First-principles data

KAgSe (P4/nmm, tetragonal) by HSE06 → volume 26 Å³/atom; vs measured: volume 25.84 Å³/atom (diffraction)
Au2SnSb (R-3m, rhombohedral), ε_biax = -0.75% in the (11-20) plane by r2SCAN+rVV10 → volume 23 Å³/atom